## chalcopyrite AGS in I4̄2d, tetragonal
DD-r2SCANH results
computed widest gap near the Fermi level: 2.432 eV
computed gap between filled and empty levels: 2.432 eV
experiment: band gap 2.7 eV (77 K, photoluminescence excitation)

## Cd₆SeTe₅ in P1, triclinic
r2SCAN+D3(BJ) results
computed widest gap near the Fermi level: 1.070 eV
computed gap between filled and empty levels: 1.070 eV

## AlPS₃Se in P1, triclinic, mercury substitutional on aluminum, sublattice concentration 1/6
HSE06 results
computed widest gap near the Fermi level: 2.801 eV
computed gap between filled and empty levels: 0.000 eV

## InAsS4 in I-4
HSE06 results
computed widest gap near the Fermi level: 3.079 eV
computed gap between filled and empty levels: 3.079 eV

## O₃TiV in R32, rhombohedral, neutral vacant oxygen site (site 2 of 2), supercell of 40 atoms
r2SCAN+D3(BJ) results
computed widest gap near the Fermi level: 0.489 eV
computed gap between filled and empty levels: 0.489 eV

## I₃InSn in R3̄, rhombohedral, neutral vacant indium site, supercell of 30 atoms
r2SCAN results
computed widest gap near the Fermi level: 1.752 eV
computed gap between filled and empty levels: 0.000 eV

## Cl₆Cs₂HgPd in I4/mmm, tetragonal
RS-DDH results
computed widest gap near the Fermi level: 3.065 eV
computed gap between filled and empty levels: 3.065 eV

## Mg7ZnO8 in P4/mmm
HSE06 results
computed widest gap near the Fermi level: 4.864 eV
computed gap between filled and empty levels: 4.864 eV

## As₄Ga₃In in Pmm2, orthorhombic, neutral arsenic on the gallium site (site 1 of 2), supercell of 32 atoms
HISS results
computed widest gap near the Fermi level: 0.670 eV
computed gap between filled and empty levels: 0.670 eV
experiment: In0.25Ga0.75As (alloy, F-43m): band gap 1.18 eV (film, strained on GaAs, optical measurement)

## LiRaFeF6 in P312, neutral Cu interstitial, 27-atom cell
DSH results
remark: doubtful
computed widest gap near the Fermi level: 4.850 eV

## BiI₆In₂Na in R3, rhombohedral
DSH results
computed widest gap near the Fermi level: 3.124 eV
computed gap between filled and empty levels: 3.124 eV

## tetragonal lanthanum orthovanadate, hydrogen substitutional on oxygen, with 3.12% hydrogen
DD-r2SCANH results
computed widest gap near the Fermi level: 3.702 eV
computed gap between filled and empty levels: 3.702 eV
net spin moment of the cell: 1 μB
largest spin moment on one atom: 0.770 μB
experiment: undoped LaVO4 (monoclinic monazite, P21/c): band gap 3.5 eV (powder)